DFT results

Task: estimate the r²SCAN+SOC result for orthorhombic ZrTiSn<sub>2</sub> (Pmn2<sub>1</sub>) ((010)-plane biaxial strain: -2.25%).
Answer: theoretical E<sub>gap</sub> 0.00 eV

Task: estimate the HSE06@PBE result for SiO2 (P6222).
Answer: theoretical E<sub>gap</sub> 7.28 eV
Measurements on SiO2 (phase not stated) find a band gap of 9.0 eV (indirect).

Q: What does GW (G₀W₀@PBEsol) give for tetragonal CdZn<sub>3</sub>O<sub>4</sub> (P-4m2)?
A: The theoretical E<sub>gap</sub> is 1.02 eV.
Experiment gives CdZn3O4 (alloy, P63mc) a band gap of 2.46 eV (film, near-band-edge luminescence).

Task: estimate the PBE result for tetragonal strontium aluminum tantalate (P4/mmm) (fixed Ba<sub>2</sub>AlTaO<sub>6</sub> cell).
Answer: theoretical E<sub>gap</sub> 1.28 eV

Q: What does r²SCAN0 give for monoclinic Ce<sub>3</sub>ZrO<sub>8</sub> (C2/c) ((010)-plane biaxial strain: +3.6%)?
A: The theoretical E<sub>gap</sub> is 4.33 eV.

Q: What does PBE give for Li2Ca4ZnCd (R-3m)?
A: The theoretical E<sub>gap</sub> is 0.00 eV.

Q: What does HSE06@PBE give for orthorhombic Ba<sub>3</sub>SrZr<sub>2</sub>O<sub>8</sub> (Amm2)?
A: The theoretical E<sub>gap</sub> is 5.05 eV.

Q: What does PBEsol give for monoclinic CrCoNi<sub>2</sub>B<sub>4</sub> (Pm) (+1.5% (001) biaxial strain, out-of-plane dimension fixed)?
A: The theoretical E<sub>gap</sub> is 0.00 eV.

Q: What does r2SCAN give for orthorhombic HfSn<sub>2</sub>GeO<sub>8</sub> (Cmm2) (uniaxially strained by -3% along [100])?
A: The theoretical E<sub>gap</sub> is 2.99 eV.

Q: What does HSE06@PBE give for GeSi5N8 (Pm) (+1.2% biaxial strain in the (010) plane)?
A: The theoretical E<sub>gap</sub> is 5.36 eV.

Task: estimate the PBE result for KO3Cl (Pnma) (+2.25% shear strain between [001] and [100]).
Answer: theoretical E<sub>gap</sub> 5.56 eV
Measurements on unstrained KO3Cl (P21/m) find a band gap of 8.0 eV (reflection and photoemission yield spectra).

Q: What does PBE give for hexagonal Pd<sub>4</sub>GeSi (P-6m2) (pressure: 2.5 GPa)?
A: The theoretical E<sub>gap</sub> is 0.00 eV.